Computed values

Q: What does PBEsol give for Li2CoCl4 in Cmmm, no. 65?
A: The lattice parameter a is 7.163 Å, the b is 10.05 Å, the lattice constant c is 3.564 Å, the theoretical density is 2.779 g/cm^3, the mean nearest-neighbour distance is 2.437 Å and the distance from cobalt to the closest atom in its first coordination shell is 2.402 Å.
Measurements on it find a = 7.139, b = 10.19, c = 3.594 Å (low temperature orthorhombic, 3.5 K, neutron powder diffraction, on the paper's own axes).

Task: estimate the r2SCAN result for MgCd2ZnS4 in Pmmm, no. 47 (at 6 GPa).
Answer: theoretical direct band gap 0.876 eV